Calculated properties

| Compound | Symmetry | Case | Theory | Remark | Result | expt. |
|---|---|---|---|---|---|---|
| rock salt rubidium bromide | - | - | PBE0@PBE | - | calculated band gap 6.26 eV | band gap 7.4 eV (rocksalt) |
| Ge$_2$SiC | P3m1 | pressure: 16 GPa | PET-OMat-S (machine-learned potential) | - | volume 15.6 Å³ per atom | - |
| Co$_4$GaGe$_3$ | R3 | - | GGA-PBEsol | - | volume 11.9 Å³ per atom | - |
| GeBi$_2$Te$_4$ | - | free-standing 2D crystal, in-plane ε$_{xx}$ = ε$_{yy}$ = +2% | HSE | doubtful | ionization potential 5.64 eV | - |
| Mg$_2$CdZnTe$_4$ | Cm | - | GGA-PBE | - | energy of formation -0.66 eV per atom | - |
| Dy$_3$Mn$_2$B$_3$C$_3$ | P6$_3$/m | - | GGA-PBE | 4f levels left out | calculated gap between filled and empty bands at the mesh's k-points, which can be wider than the band gap (0 if under 0.1 eV) 0.00 eV | - |
| lithium carbonate (Li$_2$CO$_3$) | C2/m | - | PBE+D4 | - | mean electron mass 1.73 electron masses | - |
| NaCa2LaTi4O12 | P-42m | -0.8% biaxial strain in the (100) plane | MACE-MPA-0 (machine-learned potential) | - | volume 11.5 Å³ per atom | - |
| MnGaSe2I | P2/m | - | DFT-LDA | not the ground state | density of states within about 0.2 eV of the Fermi level 0.417 states/eV per atom; spin polarisation near the Fermi level -7.89 %; largest spin moment on one atom 4.011 μB | - |
| In$_2$GaAlSb$_4$ | P3m1 | - | MACE-MPA-0 (machine-learned potential) | - | elastic constant C44 18.89 GPa | - |
| WO3 | Pm-3m | - | GGA-PBEsol | - | lattice constant a 3.808 Å; density 6.971 g/cm³; mean distance to the nearest neighbour 1.904 Å; shortest distance from W to its first shell of neighbours 1.904 Å; longest distance from W to its first shell of neighbours 1.904 Å | a = 3.772 Å (powder); WO3 (P21/c): density 7.16 g/cm³ (specific gravity) |
| BaSrSnZrO$_6$ | Pmmm | - | r²SCAN | - | mean electron mass 0.40 electron masses | - |
| Cu2CdSnO4 | P-3m1 | at 2 GPa | PET-OMat-S+D3(BJ) (machine-learned potential) | - | volume 12.5 Å³ per atom | - |
| SnSi$_{13}$ | R3 | - | GFN1-xTB (tight binding) | - | bulk modulus 85 GPa | - |
| SnSi$_3$CGe$_3$ | Cm | - | WC | doubtful: the gap is so narrow that the bands may be crossed or inverted | calculated smallest direct gap 0.230 eV | - |
| YLuO$_3$ | R32 | under biaxial strain of +2% in the (11$\bar{2}$0) plane, other dimensions fixed | SevenNet-0 (machine-learned potential) | - | energy relative to the unstrained cell 10.87 meV/atom; mean in-plane stress, positive in tension 5.916 GPa | - |
| TlInBi2 | P4/mmm | - | GGA-PBEsol | - | density of states within about 0.2 eV of the Fermi level 0.512 states/eV per atom; mean Fermi velocity 8.974 10⁵ m/s | - |
| molybdenum disulphide (MoS$_2$) | - | free-standing 2D crystal | GGA-PBEsol | - | calculated band gap 1.79 eV | - |
| HfPtS$_4$ | P2/m | +0.75% (100) biaxial strain | r²SCAN+D3(BJ) | - | mean electron mass 0.44 electron masses | - |
| Pd5AlI2 | - | sheet | MACE-MPA-0 (machine-learned potential) | without LO-TO splitting | top optical phonon 244 cm⁻¹ | - |
| TiTaNbC3 | P-3m1 | P-3m1 order with 0% unlike pairs | rev-vdW-DF2 | - | volume 10.9 Å³ per atom | - |
| Sc$_4$HfZrO$_{10}$ | Amm2 | - | GGA-PBEsol | doubtful: the differences between the cells may be largely numerical noise or rounding | mean electron mass 2.16 electron masses | - |
| Sc$_3$GaO$_6$ | R3 | - | revTPSS | - | calculated band gap 4.55 eV | - |
| SnGeO4 | P-421m | - | GGA-PBEsol | - | hole mass (harmonic mean over directions) 1.419 m_e | - |